## GaAl2P3 [Cc]
HSE06@PBE results
calculated min. direct gap: 2.693 eV

## La2ZnTi3O10 [I-4m2], +1.6% biaxial strain in the (110) plane
MS2 results
calculated min. direct gap: 2.640 eV

## B3PAs2 [Imm2], ε_biax = +2.4% in the (100) plane
PET-MAD-S 1.6 (machine-learned potential) results
remark: without LO-TO splitting
ω_max(Γ): 711 1/cm

## Mn2Ni2N [Cmmm]
optB88-vdW results
electronic DOS in a window of about ±0.2 eV centered on the Fermi energy: 0.741 states/eV per atom
spin polarization P close to the Fermi level: -26.28 %
maximum atom-resolved spin moment: 2.661 Bohr magnetons

## HfS2, sheet, +2.25% biaxial strain in its plane
PBEsol results
VBM depth below vacuum: 6.5 eV

## HfMoTe4, sheet, -0.8% biaxial strain in its plane
r²SCAN results
electron work function: 5.3 eV

## Cd3GaN [Pm-3m]
PBE results
ρ_calc: 6.941 g/cm^3
⟨dNN⟩: 2.519 Å
lattice constant a: 4.653 Å
average distance from the Cd site to its 2 nearest neighbors: 2.326 Å

## LiNbO3-type MnSnO3, at p = 2.5 GPa
CHGNet 0.3.0 (machine-learned potential) results
V/N: 12 A^3/atom
measured: MnSnO3 (R-3) at ambient pressure: volume 12.02 Å³/atom (diffraction)